DFT results

formula; symmetry; case; theory; remark; result; experiment
monoclinic Sb₂AsS₂; C2/m, no. 12; Zn_S defect (3-fold site), 8.33% Zn substitution; HSE06+D3; -; "theoretical widest gap in the density of states around E_F 0.507 eV; theoretical energy gap between occupied and unoccupied states 0.507 eV"; -
cotunnite hafnia; Pnma, no. 62; Se_O defect (3-fold site), 1/16 substitution; DD-PBE0; -; "theoretical widest gap in the density of states around E_F 4.323 eV; theoretical energy gap between occupied and unoccupied states 4.323 eV"; undoped HfO2 (phase not stated): band gap = 5.8 eV (approximate value)
enargite-type copper thiophosphate; -; -; PBEsol+D3(BJ); -; "theoretical widest gap in the density of states around E_F 1.259 eV; theoretical energy gap between occupied and unoccupied states 1.259 eV"; -
orthorhombic AlGa₂Sb₃; Pmm2, no. 25; Mg_Ga defect (site 2 of 3), 25% Mg substitution; hybrid DFT (HSE06); -; "theoretical widest gap in the density of states around E_F 0.251 eV; theoretical energy gap between occupied and unoccupied states 0.000 eV"; -
monoclinic Zn₆S₅Se; C2, no. 5; Seᵢ× defect, supercell size: 36 atoms; DFT (r2SCAN); -; "theoretical widest gap in the density of states around E_F 2.074 eV; theoretical energy gap between occupied and unoccupied states 2.074 eV"; -
trigonal InBi₂Sb₃Te₉; P3m1, no. 156; Fᵢ× defect, supercell size: 45 atoms; HSE06+D3(BJ); -; "theoretical widest gap in the density of states around E_F 0.287 eV; theoretical energy gap between occupied and unoccupied states 0.000 eV; highest spin moment of any atom 0.221 Bohr magnetons"; -
tetragonal Hg₂GeSe₄; I4̄, no. 82; -; r²SCAN+D3(BJ); -; "theoretical widest gap in the density of states around E_F 0.815 eV; theoretical energy gap between occupied and unoccupied states 0.815 eV"; band gap = 1.17 eV (powder, UV-vis diffuse reflectance)
monoclinic cobalt phosphoselenide (CoPSe); P2₁/c, no. 14; S_P defect, 1/8 substitution; mBJ; -; "theoretical widest gap in the density of states around E_F 0.448 eV; theoretical energy gap between occupied and unoccupied states 0.000 eV"; -
alpha-zinc phosphide; -; Ga_Zn defect (site 2 of 3), 1/24 substitution; GAM; -; "theoretical widest gap in the density of states around E_F 0.388 eV; theoretical energy gap between occupied and unoccupied states 0.000 eV"; undoped Zn3P2 (tetragonal, P42/nmc): band gap = 1.5 eV (direct)
monoclinic gadolinia; C2/m, no. 12; La_Gd defect (site 2 of 3), 1/12 substitution; hybrid DFT (HSE06); -; "theoretical widest gap in the density of states around E_F 5.121 eV; theoretical energy gap between occupied and unoccupied states 5.121 eV; total spin magnetic moment of the cell 77 Bohr magnetons; highest spin moment of any atom 6.860 Bohr magnetons"; Gd2O3 (C2/m): optical gap = 5.1 eV (roughly, at an unstated temperature, by electron energy-loss spectroscopy, on a thinned polycrystal)
orthorhombic HgLiCsSe₂; Cmme, no. 67; Ga_Hg defect, 1/6 substitution; DFT (LDA); -; "theoretical widest gap in the density of states around E_F 1.224 eV; theoretical energy gap between occupied and unoccupied states 0.000 eV"; -
LiNbO3-type ZnGeO3; R3c; -; rVV10+U; -; "theoretical widest gap in the density of states around E_F 2.151 eV; theoretical energy gap between occupied and unoccupied states 2.151 eV"; -
monoclinic TlKRb₂Br₄; P2/m, no. 10; V_Br× defect (next to 2 K, 3 Rb and 1 Tl), supercell size: 32 atoms; DFT (PBEsol); -; "theoretical widest gap in the density of states around E_F 2.835 eV; theoretical energy gap between occupied and unoccupied states 0.366 eV"; -
SnPdSe₄; -; Cu_Pd defect in a sheet, 1/6 substitution; DFT (PBEsol); doubtful: the run may have ended in a false, metastable or unconverged electronic or spin state; theoretical widest gap in the density of states around E_F 0.225 eV; -
Ca4SmB3O10; Cm; Sr substituting for Ca (site 1 of 2), 1 in 8; HISS; doubtful; theoretical widest gap in the density of states around E_F 5.958 eV; -
monoclinic lanthanum sesquisulfide (La₂S₃); C2/m, no. 12; Sᵢ× defect, supercell size: 30 atoms; hybrid DFT (HSE06); -; "theoretical widest gap in the density of states around E_F 2.743 eV; theoretical energy gap between occupied and unoccupied states 2.743 eV"; undoped La2S3 (phase not stated): band gap = 2.91 eV
Zn2STe; P3m1; neutral Zn vacancy (site 4 of 8), 48-atom cell; N12; -; "theoretical widest gap in the density of states around E_F 0.736 eV; theoretical energy gap between occupied and unoccupied states 0.000 eV"; undoped ZnS0.5Te0.5 (alloy): band gap = 2.36 eV
Sr2PtH4; I4/mmm; Rh substituting for Pt, 1 in 5; hybrid DFT (HSE06); doubtful; theoretical widest gap in the density of states around E_F 0.742 eV; -
monoclinic Pb₅S₂Se₂Te; Cm, no. 8; V_Se× defect (site 2 of 2), supercell size: 30 atoms; hybrid DFT (HSE06); -; "theoretical widest gap in the density of states around E_F 0.779 eV; theoretical energy gap between occupied and unoccupied states 0.779 eV"; -
tetragonal AgSrTeF; P4/nmm, no. 129; Sb_Te defect, 1/8 substitution; hybrid DFT (HSE06); -; "theoretical widest gap in the density of states around E_F 1.490 eV; theoretical energy gap between occupied and unoccupied states 0.000 eV; highest spin moment of any atom 0.282 Bohr magnetons"; -
LiNbO3-type MgTiO3; R3c; Na substituting for Mg, 1 in 8; B1WC; -; "theoretical widest gap in the density of states around E_F 4.311 eV; theoretical energy gap between occupied and unoccupied states 0.000 eV; total spin magnetic moment of the cell 1 Bohr magnetons; highest spin moment of any atom 0.136 Bohr magnetons"; undoped MgTiO3 (R-3): band gap = 3.7 eV (298 K)
rhombohedral HgNiF₆; R3̄, no. 148; -; DD-RSH-CAM; -; "theoretical widest gap in the density of states around E_F 4.647 eV; theoretical energy gap between occupied and unoccupied states 4.647 eV"; -
orthorhombic SrH₂O₂; Pnma, no. 62; Sc_Sr defect, 1/8 substitution; HISS; -; "theoretical widest gap in the density of states around E_F 4.871 eV; theoretical energy gap between occupied and unoccupied states 0.750 eV; total spin magnetic moment of the cell 1 Bohr magnetons; highest spin moment of any atom 0.024 Bohr magnetons"; -
monoclinic HgAg₄Ge₂S₇; Cc, no. 9; Cu_Ag defect (site 2 of 4), 1/8 substitution; r²SCAN+rVV10; -; "theoretical widest gap in the density of states around E_F 0.826 eV; theoretical energy gap between occupied and unoccupied states 0.826 eV"; -